DFT results

GGA-PBEsol run on iridium germanide (IrGe) (space group Pnma) finished: volume = 15 Å³ per atom; vs lab value: volume = 15.37 Å³/atom (diffraction)